Simulation summary

We ran PET-MAD-S 1.6 (machine-learned potential) on monoclinic InGa₂Al₃P₅N (Cm) and found that its volume per atom is 19 Å³ per atom.
We ran DFT-PBE on triclinic Ba₂SeS₃ (P1) and found that its volume per atom is 31 Å³ per atom.
We ran DFT-PBE on chalcopyrite copper aluminium disulphide and found that its volume per atom is 19 Å³ per atom. As measured, it has a volume of 18.38 Å³/atom (diffraction).
We ran MACE-MPA-0 (machine-learned potential) on triclinic MgGe₂O₅ (P1̄) and found that its volume per atom is 11 Å³ per atom.